Computed values

TaNbO5 (space group Pm) / HSE06@PBE / calculated electronic band gap: 3.64 eV
KNaTa2O6 (space group P4/mmm) / PBE (remark: without LO-TO splitting) / highest-frequency Γ mode without LO–TO splitting: 847 cm⁻¹
Sn3As4 (space group P63/m, No. 176) / PBE / volumetric mass density: 4.621 g/cc / mean nearest-neighbour (NN) spacing: 2.675 angstrom / unit-cell parameter a: 11.21 angstrom / c-axis length: 4.330 angstrom / average As-site bond length (3 nearest neighbors): 2.689 angstrom
GaAl3O6 (space group R3, No. 146) / PBE / volume per atom: 9.1 Å³/atom
SnO2 (space group I4/mmm) / PBEsol / volume per atom: 29.4 Å³/atom; vs experiment: SnO2 (P42/mnm): volume 11.91 Å³/atom (diffraction)
In4Al2P5Sb (space group Cm, No. 8) / PET-MAD-S 1.6 (machine-learned potential) / lowest Γ-point phonon frequency excluding acoustic modes (imaginary reported as negative): 35.42 cm⁻¹
InGaAl2O6 (space group Cm, No. 8), +4.5% biaxial strain in the (100) plane / HSE06@PBE / calculated lowest direct bandgap: 4.323 eV
altaite (lead telluride) / PBEsol / VRH shear modulus G: 27.57 GPa / aggregate Young's modulus Y (VRH): 68.74 GPa / c11: 126.9 GPa / c12: 4.40 GPa / c44: 15.08 GPa; vs experiment: shear modulus 21.1 GPa (rock salt, ultrasonic sound velocity), Young's modulus 56.9 GPa, C11 107.95 GPa (altaite, 298 K), C12 7.7 GPa (single crystal, 298 K, adiabatic), C44 13 GPa (302 K, ultrasonic pulse-echo)
rock-salt ScN (space group Fm-3m) / LDA / E_form: -2.34 eV per atom; vs experiment: formation enthalpy -284.5 kJ/mol (single crystal, 298 K)
Ba2Ni5Ga4 (space group Cmce, No. 64) / PBE / E_form: -0.33 eV per atom
Sn7C (space group P-43m, No. 215), -3% biaxial strain in the (001) plane / PBE / volumetric mass density: 5.801 g/cc / mean nearest-neighbour (NN) spacing: 2.512 angstrom / shortest bond length from C to its first coordination sphere: 2.306 angstrom / longest C–neighbour distance in the first coordination sphere: 2.306 angstrom / strain perpendicular to the (001) plane: 4.067 %
KLaHf2O6 (space group P4/mmm, No. 123) / PBE / volume per atom: 14.0 Å³/atom
MoSSe (space group P63mc, No. 186) / LDA / E_form: -0.92 eV per atom
NaLaSn2O6 (space group Fm-3m) / WC / calculated lowest direct bandgap: 1.198 eV
BaPbFeBiO6 (space group F-43m, No. 216) / PBE / highest spin moment of any atom: 2.645 μB
TaP (tantalum phosphide) (space group P-6m2, No. 187) / PBE / volumetric mass density: 11.05 g/cc / mean nearest-neighbour (NN) spacing: 2.541 angstrom / unit-cell parameter a: 3.321 angstrom / c-axis length: 3.336 angstrom / average P-site bond length (6 nearest neighbors): 2.541 angstrom; vs experiment: TaP (NbAs type, I41md): density 10.9 g/cm³